A neutral P vacancy (next to 4 Al) in InAl2N2P in Cm (36-atom cell) was studied in DFT (PBEsol) (remark: doubtful), where its total spin magnetic moment of the cell equals 0.333 μB and its maximum local spin moment equals 0.020 μB.
Measurements on Sb2SeTe2 (alloy, R-3m) find a band gap of 0.42 eV (98 K, FTIR). Within HSE06+D3, Sb2SeTe2 in P21/m is found to have a calculated energy band gap of 0.5 eV.
A (110) film of Nb4W3Mo4 (about 9 Å thick (on the ordered crystal's own axes), with Co for the outermost W) was studied in DFT-LDA (remark: doubtful), where its work function Φ equals 4.0 eV.
Within hybrid DFT (HSE06), the RbNaS (1 0 0) surface in P4/nmm (4.7 Å film) is found to have a CBM depth below vacuum of 0.9 eV.
Within MACE-MPA-0 (machine-learned potential), CaNiIn2 in Cmcm is found to have a volume of 22 Å^3/atom.
Within PET-MAD-S 1.6 (machine-learned potential), an Al-on-Ga substitution (Al_Ga) in Co3GaC in Pm-3m (1 in 7) is found to have a ΔE_sub of -0.7 eV.
Within optB88-vdW, La2Pd2SiGe3 in Amm2 (remark: doubtful: it includes the strain energy of another functional's geometry) is found to have an alloy formation enthalpy from the Cmcm parent compounds LaPdGe2 and LaPdSi2 of 12.36 meV atom⁻¹.
Ba3OsRu2Rh3P6 in F222 was studied in DFT-LDA (remark: doubtful: it includes the strain energy of another functional's geometry), where its formation energy per atom equals -1.0 eV atom⁻¹.
An Er-on-vanadium substitution (Er_V) in m-LaVO4 (1 in 4) was studied in DFT (PBEsol), where its ΔE_sub equals 3.8 eV.
Measurements on In2O3 (R-3c) find a formation enthalpy of -925.92 kJ/mol (α, 298 K). Within LAK, corundum-type In2O3 in R-3c (remark: doubtful: it includes the strain energy of another functional's geometry) is found to have a formation energy per atom of -2.0 eV atom⁻¹.
Within hybrid DFT (HSE06), the Nb6Cu7 (10-11) surface in R-3m (4.2 Å film) (remark: doubtful: it includes the strain energy of another functional's geometry) is found to have a surface energy σ of 2.0 J/m2.
Within HSE06+D3, neutral In on the Al site (In_Al) (site 3 of 3) in InGa4Al3Se8 in P3m1 (64-atom cell) is found to have a calculated largest Eg near the Fermi energy of 1.956 eV and a calculated HOMO-LUMO gap of 1.956 eV.